DFT results

Mg2InPN4 [Pmn21, orthorhombic], temperature: 300; Boltzmann equation in the hybrid HSE06; orientationally averaged κph at T = 300 K from the BTE with HSE06 force constants 31.61 W/m·K; HSE06 Boltzmann-transport lattice thermal conductivity κl along the poorest-conducting direction at 300 K 25.75 W/m·K; ratio of maximum to minimum directional lattice thermal conductivity at 300 K from the Boltzmann transport equation with HSE06 1.35; average phonon linewidth-to-frequency ratio at 300 K from the Boltzmann transport equation with HSE06 0.58 %; fractional contribution of the wave-like channel to κph at T = 300 K (BTE, HSE06 force constants) 0.56 %
SnB4O7 [Pmn21], temperature: 300; Boltzmann equation in the hybrid HSE06; orientationally averaged κph at T = 300 K from the BTE with HSE06 force constants 6.69 W/m·K; HSE06 Boltzmann-transport lattice thermal conductivity κl along the poorest-conducting direction at 300 K 4.25 W/m·K; ratio of maximum to minimum directional lattice thermal conductivity at 300 K from the Boltzmann transport equation with HSE06 1.89; average phonon linewidth-to-frequency ratio at 300 K from the Boltzmann transport equation with HSE06 1.16 %; fractional contribution of the wave-like channel to κph at T = 300 K (BTE, HSE06 force constants) 7.09 %
lithium calcium silicate [I-42m, tetragonal], temperature: 300; Boltzmann equation in the hybrid HSE06; orientationally averaged κph at T = 300 K from the BTE with HSE06 force constants 6.52 W/m·K; HSE06 Boltzmann-transport lattice thermal conductivity κl along the poorest-conducting direction at 300 K 4.78 W/m·K; ratio of maximum to minimum directional lattice thermal conductivity at 300 K from the Boltzmann transport equation with HSE06 1.55; average phonon linewidth-to-frequency ratio at 300 K from the Boltzmann transport equation with HSE06 2.10 %; fractional contribution of the wave-like channel to κph at T = 300 K (BTE, HSE06 force constants) 6.00 %
HfTiN2 [P63/mmc, hexagonal], temperature: 300, grain: 20; Boltzmann equation in the hybrid HSE06 (remark: without scattering by electrons; metallic, and in good metals electrons carry most of the heat; the lattice part leaves out scattering by electrons, so may be too high); orientationally averaged κph at T = 300 K from the BTE with HSE06 force constants 39.20 W/m·K; HSE06 Boltzmann-transport lattice thermal conductivity κl along the poorest-conducting direction at 300 K 25.73 W/m·K; ratio of maximum to minimum directional lattice thermal conductivity at 300 K from the Boltzmann transport equation with HSE06 1.78; κl,avg (HSE06, T = 300 K, grain size 20 nm) 9.14 W/m·K
BaSrCoN2 [C2/m], temperature: 300; Boltzmann equation in the hybrid HSE06 (remark: without scattering by spins); orientationally averaged κph at T = 300 K from the BTE with HSE06 force constants 1.51 W/m·K; HSE06 Boltzmann-transport lattice thermal conductivity κl along the poorest-conducting direction at 300 K 1.24 W/m·K; ratio of maximum to minimum directional lattice thermal conductivity at 300 K from the Boltzmann transport equation with HSE06 1.49
SrSi6N8 [Imm2, orthorhombic], temperature: 300; Boltzmann equation in the hybrid HSE06; orientationally averaged κph at T = 300 K from the BTE with HSE06 force constants 12.99 W/m·K; average phonon linewidth-to-frequency ratio at 300 K from the Boltzmann transport equation with HSE06 0.99 %; fractional contribution of the wave-like channel to κph at T = 300 K (BTE, HSE06 force constants) 2.83 %
Sc2GeTe4 [C2/m], temperature: 300; Boltzmann equation in the hybrid HSE06; orientationally averaged κph at T = 300 K from the BTE with HSE06 force constants 1.08 W/m·K; HSE06 lattice thermal conductivity along the least conductive direction at 300 K 0.77 W/m·K; ratio of maximum to minimum directional lattice thermal conductivity at 300 K from the Boltzmann transport equation with HSE06 1.88; average phonon linewidth-to-frequency ratio at 300 K from the Boltzmann transport equation with HSE06 6.15 %; fractional contribution of the wave-like channel to κph at T = 300 K (BTE, HSE06 force constants) 18.71 %
Ga2SnTe [I-42d, tetragonal], temperature: 300; Boltzmann equation in the hybrid HSE06; orientationally averaged κph at T = 300 K from the BTE with HSE06 force constants 8.37 W/m·K; HSE06 Boltzmann-transport lattice thermal conductivity κl along the poorest-conducting direction at 300 K 7.67 W/m·K; ratio of maximum to minimum directional lattice thermal conductivity at 300 K from the Boltzmann transport equation with HSE06 1.14; average phonon linewidth-to-frequency ratio at 300 K from the Boltzmann transport equation with HSE06 1.23 %; fractional contribution of the wave-like channel to κph at T = 300 K (BTE, HSE06 force constants) 1.53 %
Nb3Sb2Te5 [I-43m, cubic], temperature: 300; Boltzmann equation in the hybrid HSE06; orientationally averaged κph at T = 300 K from the BTE with HSE06 force constants 11.71 W/m·K; HSE06 Boltzmann-transport lattice thermal conductivity κl along the poorest-conducting direction at 300 K 11.71 W/m·K; ratio of maximum to minimum directional lattice thermal conductivity at 300 K from the Boltzmann transport equation with HSE06 1.00; average phonon linewidth-to-frequency ratio at 300 K from the Boltzmann transport equation with HSE06 0.40 %; fractional contribution of the wave-like channel to κph at T = 300 K (BTE, HSE06 force constants) 2.00 %
MgHgGe2P4 [I-4], temperature: 300; Boltzmann equation in the hybrid HSE06; orientationally averaged κph at T = 300 K from the BTE with HSE06 force constants 7.10 W/m·K; HSE06 Boltzmann-transport lattice thermal conductivity κl along the poorest-conducting direction at 300 K 6.54 W/m·K; ratio of maximum to minimum directional lattice thermal conductivity at 300 K from the Boltzmann transport equation with HSE06 1.13; average phonon linewidth-to-frequency ratio at 300 K from the Boltzmann transport equation with HSE06 0.84 %; fractional contribution of the wave-like channel to κph at T = 300 K (BTE, HSE06 force constants) 1.04 %
Sr4Ti3O10 [I4/mmm], temperature: 300; Boltzmann equation in the hybrid HSE06; orientationally averaged κph at T = 300 K from the BTE with HSE06 force constants 3.80 W/m·K; HSE06 Boltzmann-transport lattice thermal conductivity κl along the poorest-conducting direction at 300 K 2.00 W/m·K; ratio of maximum to minimum directional lattice thermal conductivity at 300 K from the Boltzmann transport equation with HSE06 2.36; average phonon linewidth-to-frequency ratio at 300 K from the Boltzmann transport equation with HSE06 5.80 %; fractional contribution of the wave-like channel to κph at T = 300 K (BTE, HSE06 force constants) 30.00 %
rhodochrosite (manganese carbonate), temperature: 300; Boltzmann equation in the hybrid HSE06 (remark: without scattering by spins); orientationally averaged κph at T = 300 K from the BTE with HSE06 force constants 5.63 W/m·K; HSE06 Boltzmann-transport lattice thermal conductivity κl along the poorest-conducting direction at 300 K 5.51 W/m·K; ratio of maximum to minimum directional lattice thermal conductivity at 300 K from the Boltzmann transport equation with HSE06 1.03; vs lab value: thermal conductivity 3.85 W/(m K) (polycrystal, 97% dense, 304 K, measured on a machined disk)
AlGeTe [R-3m], temperature: 300; Boltzmann equation in the hybrid HSE06+D3; orientationally averaged κph at T = 300 K from the BTE with HSE06 force constants 17.84 W/m·K; HSE06 Boltzmann-transport lattice thermal conductivity κl along the poorest-conducting direction at 300 K 3.44 W/m·K; ratio of maximum to minimum directional lattice thermal conductivity at 300 K from the Boltzmann transport equation with HSE06 7.29; average phonon linewidth-to-frequency ratio at 300 K from the Boltzmann transport equation with HSE06 0.38 %; fractional contribution of the wave-like channel to κph at T = 300 K (BTE, HSE06 force constants) 0.23 %
boron subphosphide [R-3m, rhombohedral], temperature: 300; Boltzmann equation in the hybrid HSE06; orientationally averaged κph at T = 300 K from the BTE with HSE06 force constants 221.27 W/m·K; HSE06 Boltzmann-transport lattice thermal conductivity κl along the poorest-conducting direction at 300 K 205.93 W/m·K; ratio of maximum to minimum directional lattice thermal conductivity at 300 K from the Boltzmann transport equation with HSE06 1.11; average phonon linewidth-to-frequency ratio at 300 K from the Boltzmann transport equation with HSE06 0.13 %; fractional contribution of the wave-like channel to κph at T = 300 K (BTE, HSE06 force constants) 0.12 %; vs lab value: thermal conductivity 38 W/(m K) (boron carbide type, polycrystal, 300 K)
Sr6ScAl(BO3)6 [R-3, rhombohedral], temperature: 300; Boltzmann equation in the hybrid HSE06; orientationally averaged κph at T = 300 K from the BTE with HSE06 force constants 2.44 W/m·K; HSE06 Boltzmann-transport lattice thermal conductivity κl along the poorest-conducting direction at 300 K 2.17 W/m·K; ratio of maximum to minimum directional lattice thermal conductivity at 300 K from the Boltzmann transport equation with HSE06 1.36; average phonon linewidth-to-frequency ratio at 300 K from the Boltzmann transport equation with HSE06 2.33 %; fractional contribution of the wave-like channel to κph at T = 300 K (BTE, HSE06 force constants) 17.44 %
Tl2Te3O7 [P-1, triclinic], temperature: 300; Boltzmann equation in the hybrid HSE06+D3 (remark: relaxed again to a volume 11% smaller than its try's); orientationally averaged κph at T = 300 K from the BTE with HSE06 force constants 0.81 W/m·K; HSE06 Boltzmann-transport lattice thermal conductivity κl along the poorest-conducting direction at 300 K 0.528 W/m·K; ratio of maximum to minimum directional lattice thermal conductivity at 300 K from the Boltzmann transport equation with HSE06 2.07; average phonon linewidth-to-frequency ratio at 300 K from the Boltzmann transport equation with HSE06 4.61 %; fractional contribution of the wave-like channel to κph at T = 300 K (BTE, HSE06 force constants) 38.35 %